Simulation summary

Compound	Space group	Case	Method	Computed bandgap energy [eV]	observed
Cr2Rh3Zn	P4/mmm	-	HSE12s	0.00	-
YScAlInN4	P2/m	-	GW (G0W0@PBEsol)	2.39	-
Ga4IrCa (0 0 1)	Pmma, No. 51	13.8 Å thick layer	HISS	0.00	-
Ag3Au4 (0 0 1)	Immm, No. 71	10.0 Å thick layer	hybrid DFT (HSE06)	0.00	-
Ni3Co3Fe (11-20)	R3m, No. 160	6.1 Å thick layer	DFT (r2SCAN)	0.00	-
YbCdSn	P-62m	(10-10) surface, 12.9 Å film	hybrid DFT (HSE06)	0.00	bulk YbCdSn (P-62m): band gap 0 eV (a metal, no gap)
Zn2MgSrSi2 (11-20)	P-3m1, No. 164	8.4 Å thick layer	DFT (r2SCAN)	0.00	-
Ag3Sn4	C2/m	(001) surface, 5.5 Å film	HSE12s	0.00	-